In experiments on unstrained MnPd2In (Fm-3m), the ordered moment is 4.3 μB (powder, for Mn, neutron diffraction). When MnPd2In (Fm-3m) (+2% biaxial strain in the (001) plane) is calculated with LDA (VWN), the N(E) within ~0.2 eV of EF is 0.532 states/eV per atom, the mean Fermi speed is 6.101 10⁵ m/s, the spin polarization near the Fermi level is -27.98 % and the largest local magnetic moment (spin contribution) is 3.831 μ_B.
When Cd5Mg2Se2Te5 (R3m) is calculated with SevenNet-l3i5+D3(BJ) (machine-learned potential), the elastic modulus C44 is 10.40 GPa, the ν_VRH is 0.369, the longitudinal wave velocity of the polycrystalline aggregate is 3.287 km/s, the polycrystalline transverse sound velocity is 1.498 km/s and the Debye temperature from elastic wave velocities is 157.9 K.
We ran PBEsol on Mn2VGe (P4/mmm) and found that its V/N is 11.6 Å3/atom.
We ran PBEsol on VNbSc2O8 (Amm2) and found that its electron effective mass is 1.35 m_0.